{"formula": "ZrTa2C3", "sg": "P-3m1, trigonal", "case": "(10-10) surface, 11.0 Å thick layer", "xc": "optB88-vdW", "remark": "doubtful: it includes the strain energy of another functional's geometry", "surface energy [J m⁻²]": 3.90}
{"formula": "PtNiGeSi", "sg": "Pmc2_1, orthorhombic", "case": "(010) surface, 17.7 Å thick layer", "xc": "DFT (PBE)", "work function φ [eV]": 4.50}
{"formula": "β-FeB", "case": "(010) surface, 7.4 Å thick layer", "xc": "DFT (PBE)", "work function φ [eV]": 4.80, "lab value": "FeB (Pnma): work function = 3.6 eV"}
{"formula": "InGa3P4", "sg": "P3m1, trigonal", "case": "(11-20) surface, 5.9 Å thick layer", "xc": "HSE06@PBE", "conduction band minimum below the vacuum level [eV]": 4.23}
{"formula": "Sn2SeTe", "sg": "R-3m", "xc": "DFT (PBE)", "remark": "doubtful: it includes the strain energy of another functional's geometry", "enthalpy of formation [eV/atom]": -0.34}
{"formula": "In2GaTe2S2", "sg": "Pm, monoclinic", "xc": "DFT (r2SCAN)", "DOS near EF (about ±0.4 eV) [states/eV per atom]": 0.249}
{"formula": "Mo4SSe7", "sg": "P3m1, trigonal", "case": "W substitutional on Mo (site 2 of 4), substitution level 1/12", "xc": "TASK", "theoretical widest band gap in the vicinity of the Fermi level [eV]": 0.650, "theoretical E_gap (HOMO-LUMO) [eV]": 0.650}
{"formula": "HfSnO4", "sg": "Cm, monoclinic", "case": "neutral Sn vacancy (site 2 of 2), 36-atom supercell, elemental reference states", "xc": "DFT (r2SCAN)", "remark": "doubtful: it includes the strain energy of another functional's geometry", "E_f [eV]": 12.76}
{"formula": "HfSe2", "case": "free-standing 2D crystal, with -0.8% equibiaxial strain applied in the sheet plane", "xc": "DFT-LDA", "conduction band minimum below the vacuum level [eV]": 5.34}
{"formula": "Bi2Te3-type In2Te3", "sg": "R-3m, rhombohedral", "case": "free-standing 2D crystal, 3-layer-thick film", "xc": "PBE+D3(BJ)", "work function φ [eV]": 5.22}
{"formula": "FeTi2S2Se2", "sg": "C2/m, monoclinic", "xc": "DFT (PBE)", "DOS near EF (about ±0.2 eV) [states/eV per atom]": 0.563}
{"formula": "L12 PdCu3", "xc": "PET-OMat-S (machine-learned potential)", "V/N [Å^3/atom]": 12.8, "lab value": "volume = 12.56 Å³/atom (diffraction)"}